First-principles data

| compound | space group | case | theory | remark | result | measured |
|---|---|---|---|---|---|---|
| Ba2MnCl6 | R-3 | - | r²SCAN+U | - | mass density 3.67 g/cc; energy relative to competing phases 47 meV atom⁻¹ | - |
| inverse spinel Co₂MnO₄ | No. 74 | - | r²SCAN | - | calculated energy gap 0.0 eV | - |
| monoclinic GeSi₂O₆ | No. 8 | - | r²SCAN | - | net spin moment 0.0 μB/atom | - |
| tetragonal SiAs₂ | No. 82 | - | r²SCAN+rVV10 | - | formation enthalpy 0.0 eV/atom | SiAs2 (Pbam): formation enthalpy -11.1 kJ/mol (298 K, direct synthesis drop calorimetry) |
| CdI2-type ZrSe₂ | - | - | HSE06 | - | calculated energy gap 0.8 eV | band gap 1.12 eV (single crystal, optical absorption) |
| rhombohedral RhGe₃P₃ | No. 160 | - | r²SCAN | - | formation enthalpy -0.2 eV/atom | - |
| hexagonal Mg₃BeB₅ | No. 189 | - | GGA-PBE | - | mass density 2.46 g/cc; energy relative to competing phases 149 meV atom⁻¹; cohesive energy E_c 4.35 eV/atom; Fermi-level density of states 0.27 per eV per atom | - |
| YMnIn | Amm2 | - | r²SCAN | - | mass density 6.09 g/cc; cohesive energy E_c 3.60 eV/atom; Fermi-level density of states 0.299 per eV per atom | - |
| RbCON4H | P-1 | - | r²SCAN | - | atomic volume 14 Å³ per atom | volume 14.21 Å³/atom (298 K, diffraction) |
| orthorhombic NaGeO(AsO₄) | No. 33 | - | r²SCAN | - | mass density 4.12 g/cc; energy relative to competing phases 18 meV atom⁻¹; cohesive energy E_c 4.44 eV/atom | - |
| Te6ICl2 | Cm | - | r²SCAN | - | high-frequency dielectric constant ε_∞ (r2SCAN) 12.95 | - |
| orthorhombic SrCuCrS₃ | No. 63 | - | r²SCAN | - | net spin moment 0.5 μB/atom | - |
| tetragonal Y₂CdGe₂ | No. 127 | - | r²SCAN | - | formation enthalpy -0.8 eV/atom | - |
| perovskite InCrO₃ | - | - | r²SCAN | - | atomic volume 10 Å³ per atom | - |
| rhombohedral PbEuSe₂ | No. 166 | - | r²SCAN+rVV10 | the magnetic order is undecided | maximum local magnetic moment 6.85 μ_B; μ_0M_s 0.70 T; FM stabilisation energy against the most favourable competing order 1 meV per magnetic atom | - |
| hexagonal Li₂Sr₃CuP₃ | No. 189 | - | r²SCAN+rVV10 | - | mass density 3.69 g/cc; energy relative to competing phases 79 meV atom⁻¹; cohesive energy E_c 3.67 eV/atom | - |
| orthorhombic La₂In₃Sn₃ | No. 47 | - | r²SCAN | - | mass density 7.42 g/cc; energy relative to competing phases 0 meV atom⁻¹; cohesive energy E_c 3.70 eV/atom; Fermi-level density of states 0.50 per eV per atom | - |
| Ta3Cr3BeP2 | P-62m | - | the learned potential PET-OMATPES, at its own relaxed structure and not DFT's | - | V_0 (MLIP-relaxed structure) 12.94 Å³ per atom; E_f (MLIP energies, MLIP-relaxed geometries) -0.580 eV/atom; formation energy with respect to competing phases, with relaxations and energies from the same ML interatomic potential -14 meV atom⁻¹ | - |
| FeSbO4 | P21/c | - | r²SCAN+U | - | calculated energy gap 2.5 eV | - |
| Ac2CoMnO6 | C2/m | transition: Curie | r²SCAN+U fit to orders, Monte Carlo | - | Curie temperature from energy mapping 360 K | - |
| tetragonal KMo₂F₆ | No. 119 | - | r²SCAN+U | - | calculated energy gap 3.0 eV | - |
| cubic LiRuIn₂ | No. 225 | - | r²SCAN | - | rigidity modulus 45 GPa; E-modulus 119 GPa | - |
| monoclinic (PH₃)(NH₃) | No. 8 | - | r²SCAN+D4 | - | formation enthalpy -0.2 eV/atom | - |
| cubic CsRb₃Cl₄ | No. 229 | - | PBE0 | - | calculated energy gap 6.9 eV | - |
| Sc3SiC | Pm-3m | - | GGA-PBE | - | net spin moment 0.0 μB/atom | - |
| rhombohedral RbAsF₆ | No. 166 | - | r²SCAN | - | high-frequency dielectric constant ε_∞ (r2SCAN) 1.99 | - |
| MnNi2Cu | P4/mmm | - | r²SCAN | - | atomic volume 11 Å³ per atom | - |
| YMo2Ga4 | I4/mmm | - | r²SCAN | - | mass density 7.92 g/cc; energy relative to competing phases 30 meV atom⁻¹; cohesive energy E_c 4.22 eV/atom; Fermi-level density of states 0.45 per eV per atom | - |
| rhombohedral Ba₂Sr₂As₂Te | No. 166 | - | the Bethe-Salpeter equation (on r²SCAN's bands) | - | lowest singlet exciton binding energy from the Bethe–Salpeter equation 0.210 eV; splitting between the lowest singlet and the lowest bright exciton 22 meV; offset above S_1 of the lowest singlet exciton that is not optically dark 22 meV; total oscillator strength of the first bright excitonic transition 0.42 per nm³; oscillator strength f of the lowest-energy bright exciton, maximized over light polarization 0.6 per nm³; E(S_1) − E(T_1) 19.4 meV | - |
| rhombohedral Ca₇N | No. 166 | - | r²SCAN+rVV10 | - | atomic volume 34 Å³ per atom | - |
| rhombohedral Ba₃Os₂O₉ | No. 166 | - | GGA-PBE | - | net spin moment 0.0 μB/atom | - |
| orthorhombic Rh₂Se₃ | No. 60 | - | r²SCAN+rVV10 | - | net spin moment 0.0 μB/atom | - |